First-principles data

With r2SCAN+rVV10, we obtain for PdIrNb₂(110) surface in P4/mmm (7.9 Å thick) a work function of 4.24 eV.

Calculations on the V_S⁰ defect in In₃AgAs₂S₂ in P-4m2 (pure-element reservoirs, 32-atom supercell) with r2SCAN+D3(BJ) (remark: doubtful: it includes the strain energy of another functional's geometry) yield a defect formation energy of 2.60 eV.

Calculations on Ba3CaMg4Bi8 in I4mm with SevenNet-0 (machine-learned potential) yield a volume of 34.5 Å³ per atom.

With DFT-PBEsol, we obtain for the V_Ti⁰ defect (site 2 of 2) in Ti₂PbSrO₆ in C2/m (pure-element reservoirs, 40-atom supercell) a defect formation energy of 10.97 eV.

Calculations on the V_Ta⁰ defect (site 1 of 2) in WTaC in P-3m1 (48-atom supercell) with DFT-HSE06 yield a density of states within about 0.4 eV of the Fermi level of 0.325 states/eV per atom.

Calculations on the Oᵢ⁰ defect in AuPd in C2/m (36-site supercell, μ_Pd at the Pd-rich limit) with mBEEF (remark: doubtful: it includes the strain energy of another functional's geometry) yield a defect formation energy of 0.69 eV.

Calculations on CuMgBa in P-62m with DFT-PBEsol yield a density of states within about 0.4 eV of the Fermi level of 0.681 states/eV per atom.

With DFT-PBEsol, we obtain for Rh substituting for Co in Mn3Co in P4/mmm (1 in 8) (remark: doubtful) a density of states within about 0.4 eV of the Fermi level of 1.065 states/eV per atom, a spin polarisation near the Fermi level of 54.56 %, a net spin moment of the cell of 45.98 μB and a largest spin moment on one atom of 2.504 μB.

With DFT-PBEsol, we obtain for the (110) surface of Pd5Zn4Al in P4/mmm (8.6 Å film) a surface energy of 1.38 J/m².

With DFT-HSE06, we obtain for a film, in (110) orientation, of Cu₄Ni (approximately 8 Å thick, {210} in cubic notation, with cobalt replacing the outermost copper) a computed band gap of 0.00 eV.

Calculations on ZnIrMnTi(110) surface in F-43m (4.2 Å thick) with mBEEF (remark: doubtful) yield a density of states within about 0.2 eV of the Fermi level of 0.739 states/eV per atom, a spin polarisation near the Fermi level of -40.87 % and a largest spin moment on one atom of 3.949 μB.

Calculations on TiZrHf₂O₂ in C2/m with DFT-r2SCAN yield a density of states within about 0.4 eV of the Fermi level of 0.291 states/eV per atom and an energy of mixing from HfTiO and HfZrO in the P2/m structure of 27.24 meV/atom.

Calculations on ZnHg₃CdSe₅(100) surface in Imm2 (8.5 Å thick) with DFT (LDA) (remark: doubtful: it includes the strain energy of another functional's geometry) yield a surface energy of 0.35 J/m².

Calculations on the (100) surface of EuCrO4 in I41/amd (3.6 Å film) with DFT-HSE06 yield a net moment of 1.17 μB per atom.

With DFT-HSE06, we obtain for Sc₂Se in I4/mmm a density of states within about 0.4 eV of the Fermi level of 0.588 states/eV per atom.

Calculations on Fr3Y2LuS6 in C2/m with DFT-r2SCAN yield a volume of 29.5 Å³ per atom.

With DFT-r2SCAN, we obtain for Ga₃CoHf₃ in C2/m a shortest distance between two atoms of 2.338 Å.

Calculations on Au₅Ni in C2/m with DFT-PBEsol yield a lowest optical phonon at the zone centre (negative if imaginary) of 57.39 cm⁻¹.

Calculations on CuRh₃Sc₄(110) surface in P4/mmm (4.5 Å thick) with DFT-PBEsol yield a density of states within about 0.2 eV of the Fermi level of 0.557 states/eV per atom.

Experiment gives Bi2MnSe4 (C2/m) an ordered moment of 3.45 μB (single crystal, for Mn, 4.2 K, single-crystal neutron diffraction). Calculations on Bi₂MnSe₄ in I4₁/amd with DFT (LDA) yield a largest spin moment on one atom of 4.402 μB.

Calculations on MnP-type ZrTe(110) surface in Pnma (10.0 Å thick) with DFT-PBEsol yield a computed band gap of 0.00 eV.

Calculations on the Al_Sn defect (next to 3 S and 3 Te) in Sn₃Pb₄S₂Te₅ in P1 (1/6 substitution) with DFT-HSE06 (remark: doubtful: it includes the strain energy of another functional's geometry) yield a substitution energy of -0.21 eV.

Calculations on VNbTaC₂ in R3m with DFT-r2SCAN yield a lattice constant a of 3.091 Å and a lattice constant c of 21.66 Å.

With DFT-HSE06, we obtain for Fe₂P₂O₇ in C2/m a largest spin moment on one atom of 3.713 μB.

With r2SCAN+rVV10, we obtain for ZrSc2Ir6Co3 in C2/m a volume of 14.6 Å³ per atom.

With DFT-PBEsol, we obtain for Ni₃Pt₂Co(010) surface in Cm (5.3 Å thick) (remark: doubtful: the cells may differ in a second way, such as a distortion that only some of them made, so their differences needn't come from the stated change) a work function of 5.01 eV.

With DFT-r2SCAN, we obtain for Nb4ZnSnC2 in P-6m2 a lattice constant a of 3.195 Å and a lattice constant c of 13.75 Å.

Calculations on the (110) surface of In2GaAlSe6 in C2/c (8.7 Å film) with DFT-PBEsol yield a surface energy of 0.41 J/m².

Calculations on Al₃Ga₄As₇ in Imm2 with DFT-PBEsol yield a lattice constant a of 4.009 Å, a lattice constant b of 4.010 Å and a lattice constant c of 39.61 Å.

With DFT-HSE06, we obtain for ZnTi₂O(001) surface in Cmcm (6.2 Å thick) a density of states within about 0.2 eV of the Fermi level of 0.428 states/eV per atom.

Calculations on Ga₂BaO₄ in Fd-3m with DFT-PBEsol yield an energy of formation of -2.01 eV per atom.

Calculations on a film, in (101) orientation, of Sc₂O (approximately 12 Å thick, with Lu on the outermost Sc sites) with DFT-PBEsol yield a mean distance to the nearest neighbour of 2.174 Å, a height between the outermost atoms of 11.02 Å and a distance from a replaced site to the nearest atom of the rest of the film of 2.161 Å.